First-principles data

Mn₂FeAl₃ (space group P4/mmm), (001)-plane biaxial strain: +1%
functional: SOGGA
electronic density of states near the Fermi level (within about 0.4 eV): 0.885 states/eV per atom
highest spin moment of any atom: 2.087 Bohr magnetons

Mn2RuIn (space group F-43m)
functional: PBEsol
electronic density of states near the Fermi level (within about 0.2 eV): 0.780 states/eV per atom
mean carrier speed at the Fermi energy: 2.140 10⁵ m/s
spin polarization near EF: 79.61 %
highest spin moment of any atom: 3.320 Bohr magnetons

NaBaVF₆ (space group P312), (0001)-plane biaxial strain: +1%
functional: TASK
highest spin moment of any atom: 1.970 Bohr magnetons

C₆H₅ClN₂ (space group P-1)
functional: rVV10
calculated lowest direct bandgap: 2.223 eV

Mo₈Ru (space group I4/mmm)
functional: SevenNet-0 (machine-learned potential)
E_form: -0.04 eV/atom

SnPdTe3Se (space group P3m1)
functional: PET-OMAD-S (machine-learned potential)
Hill shear modulus: 16.06 GPa
Hill Young's modulus EH: 44.36 GPa
stiffness matrix element C11: 96.69 GPa
stiffness matrix element C12: 48.44 GPa
stiffness matrix element C13: 51.21 GPa
stiffness matrix element C33: 71.34 GPa

Sn2SiSe3S (space group Cc)
functional: PBEsol
electron effective mass m*: 0.33 mₑ

CaZnGa₃ (space group I-4m2)
functional: PBEsol
E_form: -0.40 eV/atom

Fe₂Pt₂PdNi (space group P4mm)
functional: LDA
electronic density of states near the Fermi level (within about 0.2 eV): 1.128 states/eV per atom
spin polarization near EF: -18.18 %
highest spin moment of any atom: 2.702 Bohr magnetons

Ni₉AuSn₂ (space group P4/mmm)
functional: MACE-MPA-0 (machine-learned potential)
lowest optical-branch frequency at the BZ center (negative for an imaginary mode): 78.89 1/cm

Ca₂GeO₄ (space group I4/mmm), at a pressure of 16 GPa
functional: r2SCANh
calculated band gap: 5.92 eV

CdHgZn3S5 (space group R3m)
functional: MACE-MPA-0 (machine-learned potential)
lowest optical-branch frequency at the BZ center (negative for an imaginary mode): 24.73 1/cm

RbAgC₂ (space group P4₂/mmc)
functional: r2SCAN
average volume per atom: 26.9 Å3/atom

ScZrBi (space group I4/mmm)
functional: MACE-MPA-0 (machine-learned potential)
Hill shear modulus: 29.05 GPa
Hill Young's modulus EH: 76.90 GPa
stiffness matrix element C11: 99.47 GPa
stiffness matrix element C12: 64.29 GPa
stiffness matrix element C13: 53.57 GPa
stiffness matrix element C33: 112.9 GPa

C₁₀H₈Br₂Cl₂N₂Pd (space group P-1)
functional: r2SCAN+D3(BJ)
lowest optical-branch frequency at the BZ center (negative for an imaginary mode): 40.76 1/cm

Zr2MnAg (space group P4/mmm), at 7.5 GPa
functional: PBEsol
lattice parameter a: 4.534 Å
c-axis length: 3.248 Å
density: 8.585 g/cm³
average nearest-neighbor distance ⟨dNN⟩: 2.789 Å
average distance from the Ag site to its 8 nearest neighbors: 2.789 Å

CsRhS₂ (space group R3m)
functional: PBEsol
lowest optical-branch frequency at the BZ center (negative for an imaginary mode): 72.39 1/cm

ScPtAuAl (space group F-43m)
functional: HSEsol+SOC
average volume per atom: 16.3 Å3/atom

orthorhombic LaInO₃ (space group Pnma)
functional: r2SCAN
average volume per atom: 14.1 Å3/atom
expt.: volume = 13.97 Å³/atom (295 K, diffraction)

Mg₃TaSe₄ (space group Cmmm)
functional: r2SCAN-L
electronic density of states near the Fermi level (within about 0.2 eV): 0.490 states/eV per atom

PdLi₈ (space group I4/mmm)
functional: LDA
electronic density of states near the Fermi level (within about 0.2 eV): 0.398 states/eV per atom

TiV₅W₂ (space group I4/mmm)
functional: HSE06
electronic density of states near the Fermi level (within about 0.2 eV): 1.029 states/eV per atom

Al4GaNP4 (space group Imm2), +1% uniaxial strain along [001]
functional: GFN1-xTB (tight binding)
average volume per atom: 19.8 Å3/atom

RbFeO6I (space group P312), at 5 GPa
functional: r2SCAN
calculated band gap: 0.89 eV

ZrTi₂N₃ (space group I4/mmm), -0.75% strain applied along the [110] axis
functional: MVS
electronic density of states near the Fermi level (within about 0.2 eV): 0.374 states/eV per atom

YNiSb (space group F-43m)
functional: MS2
average volume per atom: 20.7 Å3/atom
expt.: volume = 20.96 Å³/atom (diffraction)

HgMgSeTe (space group R3m)
functional: r2SCAN
lattice parameter a: 4.481 Å
c-axis length: 21.64 Å
density: 5.711 g/cm³
average nearest-neighbor distance ⟨dNN⟩: 2.653 Å

PdLi₆ (space group R-3m)
functional: r2SCAN
density: 2.139 g/cm³
average nearest-neighbor distance ⟨dNN⟩: 2.565 Å
lattice parameter a: 4.492 Å
c-axis length: 19.73 Å
first-shell ⟨d⟩ at the Li site: 2.886 Å

Y₂LuHf₃Ir₆ (space group Immm)
functional: HSE06
electronic density of states near the Fermi level (within about 0.4 eV): 0.395 states/eV per atom

TiCoSi (space group Pnma), (001)-plane biaxial strain: -2.4%
functional: r2SCAN
calculated band gap: 0.00 eV

MnPt₅Ga₄ (space group P4/mmm)
functional: PBEsol
remark: without LO-TO splitting
highest Γ-point phonon frequency: 239 1/cm

HfZrVS6 (space group P312)
functional: sX-LDA
total magnetic moment per atom: 0.22 μB/atom